| Compound | Space group | Case | lab value | Theory | Remark | Result |
|---|---|---|---|---|---|---|
| Ge3SiS8 | P-4m2 | - | - | r2SCAN+rVV10 | - | bulk modulus K 35 GPa |
| KNa11Al4F24 | R3 | - | - | DFT-r2SCAN | - | ΔHf -3.39 eV atom⁻¹ |
| YInSe2 | R-3m | temperature: 600, bands: hse06, carriers: holes, doping: 19 | - | perturbation theory (r2SCAN) | - | electronic dielectric constant supplied to AMSET 8.5 |
| InZrNCl | P-3m1 | - | - | DFT-r2SCAN | - | density 4.67 g/cc; cohesive energy per atom 5.04 eV atom⁻¹; N(EF) 0.241 per eV per atom |
| 3R-MoS2 | - | - | MoS2 (P63/mmc): thermal conductivity 50 W/(m K) (in the basal plane, bulk), thermal conductivity 4.75 W/(m K) (along c, 295 K, time-domain thermoreflectance) | r2SCAN+rVV10 | - | aa component of the lattice thermal conductivity tensor at 300 K (BTE with r2SCAN force constants) 100.31 W/(m·K); b-axis lattice thermal conductivity at 300 K from the Boltzmann transport equation with r2SCAN 100.31 W/(m·K); lattice thermal conductivity along the c axis at 300 K (BTE, r2SCAN) 3.15 W/(m·K); thermal-conductivity-weighted median phonon mean free path at 300 K from r2SCAN BTE calculations 149.6 nm; directionally averaged lattice thermal conductivity κl at 300 K for a monoisotopic composition (Peierls–Boltzmann equation, r2SCAN) 80.29 W/(m·K); τ_4ph⁻¹/τ_tot⁻¹ for heat-carrying modes (r2SCAN-BTE, T = 300 K) 2.0 % |
| Cu2In2TiS4 | P42/mcm | - | - | r2SCAN+rVV10 | - | net magnetic moment μ 0.00 μB per atom |
| orthorhombic Ca2Si | - | (100)-oriented surface | - | DFT-r2SCAN | - | γ_surf 0.75 J/m^2 |
| RbMnHfF7 | Cmcm | (010)-oriented surface | - | r2SCAN+U | - | IP 5.52 eV |
| BeGe4O9 | C2/m | - | - | DFT-HSE06 | - | calculated energy band gap 4.33 eV |
| CsAuSi2Cl6 | Pa-3 | (210)-oriented surface | - | DFT-r2SCAN | - | γ_surf 0.09 J/m^2 |
| Li3MgZrNb3W4O24 | Pmm2 | - | - | DFT-r2SCAN | - | calculated energy band gap 2.68 eV |
| ordered Hf0.75Zr0.25O2 | P-42m | - | - | DFT-r2SCAN | - | high-frequency dielectric constant 4.81; frequency of the lowest-lying optical mode 65 1/cm; ω_max(Γ) with LO–TO splitting 730 1/cm |
| Ba3CaAlO4(AsO4) | Pc | - | - | DFT-r2SCAN | - | net magnetic moment μ 0.00 μB per atom |
| Co2Si | Pnma | (210)-oriented surface | - | DFT-r2SCAN | - | γ_surf 2.13 J/m^2 |
| AlVO4 | R-3 | - | - | DFT-HSE06 | - | calculated Eg^dir 4.55 eV |
| (NO)2(B2F7)(BF4) | C2 | - | - | the Bethe-Salpeter equation for an X-ray absorption spectrum (on r2SCAN's bands) | at one of O's 2 sites | BSE absorption cross-section at the first O K-edge peak 9.84 Mb |
| KIrO2 | P63/mmc | (0001) surface | - | DFT-r2SCAN | - | γ_surf 0.84 J/m^2 |
| AgHg3Ti3NbO12 | R3 | - | - | r2SCANh | without LO-TO splitting | highest optical phonon frequency at Γ 811 1/cm |
| Pt2SnO6 | C2/m | (001)-oriented surface | - | DFT-r2SCAN | may be polar | γ_surf 0.41 J/m^2 |
| beta-Sr2SiO4 | P21/c | - | - | DFT-r2SCAN | - | G 50 GPa; Young modulus 127 GPa |
| In5Se2S4 | R-3m | - | - | r2SCAN+rVV10 | - | width of the hyperbolic energy window 0.18 eV; C* 19; color coordinate L* 62; CIELAB red–green component 19; colour coordinate b* -1; minimum ħω_p over polarizations 1.25 eV |
| LiScO2 | I41/amd | - | - | DFT-r2SCAN | - | slope of wavenumber versus pressure for the highest mode at the Brillouin zone centre 2.68 cm⁻¹ per GPa; mode Grüneisen parameter γi for the highest zone-centre optical mode 0.59; dω/dP of the highest-frequency Raman mode 2.68 cm⁻¹ per GPa; hydrostatic bulk modulus 114 GPa; maximum phonon frequency ω_max at the Gamma point (no NAC) 524 1/cm |
| UMn2 | Fd-3m | - | - | r2SCAN, for the best-conducting or the mean polarisation | above a zero of ε1 at 0.49 eV that is too damped to count | energy of the first plasmon for the polarisation of highest conductivity or averaged over polarisations 10.69 eV |
| CuGaSe2 | P-4m2 | - | - | DFT-r2SCAN | - | G 32 GPa; Young modulus 83 GPa |